{"formula": "CuAsSe2", "sg": "P-4m2, no. 115", "xc": "LDA", "density of states within about 0.2 eV of the Fermi level [states/eV per atom]": 0.360, "mean Fermi velocity [10⁵ m/s]": 3.900}
{"formula": "SrCaTiZrO6", "sg": "F-43m", "xc": "GGA-PBE", "volume [Å³ per atom]": 13}
{"formula": "TiN (titanium nitride)", "case": "-4.5% biaxial strain in the (001) plane, other dimensions held", "xc": "GFN1-xTB (tight binding)", "lowest optical phonon at the zone centre (negative if imaginary) [cm⁻¹]": 273.6}
{"formula": "YRu2RhSi2", "sg": "Cmmm", "case": "+1.12% shear strain between [100] and [001]", "xc": "LDA", "density of states within about 0.2 eV of the Fermi level [states/eV per atom]": 0.663}
{"formula": "Ge8SSe7", "sg": "Cm, no. 8", "case": "+2.4% biaxial strain in the (001) plane, other dimensions held", "xc": "rev-vdW-DF2", "mean electron effective mass [electron masses]": 0.27}
{"formula": "ZrHf3O8", "sg": "C222", "xc": "MACE-MPA-0 (machine-learned potential)", "remark": "without LO-TO splitting", "highest zone-center phonon frequency [cm⁻¹]": 702}
{"formula": "rutile germanium dioxide", "sg": "P42/mnm, no. 136", "case": "at 10 GPa", "observed": "GeO2 (rutile, P42/mnm) at ambient pressure: a = 4.403, c = 2.865 Å, density = 6.2777 g/cm³ (298 K, X-ray density)", "xc": "GGA-PBEsol", "lattice constant a [Å]": 4.354, "lattice constant c [Å]": 2.867, "density [g/cm³]": 6.394, "mean distance to the nearest neighbour [Å]": 1.870, "shortest distance from Ge to its first shell of neighbours [Å]": 1.870, "longest distance from Ge to its first shell of neighbours [Å]": 1.878}
{"formula": "PbSiC2", "sg": "P3m1, no. 156", "xc": "r²SCAN", "hole mass (harmonic mean over directions) [m_e]": 0.319}
{"formula": "SnPtS2Se2", "sg": "Pm", "case": "+4.5% biaxial strain in the (001) plane, other dimensions held", "xc": "PBE+D3(BJ)", "energy relative to the unstrained cell [meV/atom]": 47.08, "mean in-plane stress, positive in tension [GPa]": 7.164}
{"formula": "ZnB4In", "sg": "Pmmm, no. 47", "xc": "GGA-PBEsol", "volume [Å³ per atom]": 10}
{"formula": "Cu6Cl5I", "sg": "Cmmm, no. 65", "xc": "GGA-PBEsol", "formation energy [eV per atom]": -0.2}
{"formula": "Ti4Mo4C5", "sg": "Cm, no. 8", "case": "+2% biaxial strain in the (010) plane, other dimensions held", "xc": "GGA-PBE", "density of states within about 0.4 eV of the Fermi level [states/eV per atom]": 0.548, "energy relative to the unstrained cell [meV/atom]": 14.95, "mean in-plane stress, positive in tension [GPa]": 9.414}
{"formula": "PtS2 (platinum disulfide)", "case": "2D sheet", "xc": "GGA-PBEsol", "ionization potential [eV]": 6.4}
{"formula": "ScInAl2N4", "sg": "Imma, no. 74", "case": "Imma order with 46% unlike pairs", "xc": "rev-vdW-DF2", "remark": "doubtful: it includes the strain energy of another functional's geometry", "formation energy [eV per atom]": -1.1}
{"formula": "ZnCdO2", "sg": "P4/mmm", "case": "+1.2% biaxial strain in the (100) plane", "xc": "r²SCAN", "lattice constant c [Å]": 4.569, "density [g/cm³]": 7.436, "mean distance to the nearest neighbour [Å]": 2.265, "shortest distance from Cd to its first shell of neighbours [Å]": 2.265, "longest distance from Cd to its first shell of neighbours [Å]": 2.285, "strain normal to the (100) plane [%]": -1.145}
{"formula": "CdTe (cadmium telluride)", "case": "-1% uniaxial strain along [111]", "observed": "unstrained CdTe (F-43m): volume = 34.01 Å³/atom (diffraction)", "xc": "MACE-MPA-0+D3(BJ) (machine-learned potential)", "volume [Å³ per atom]": 35}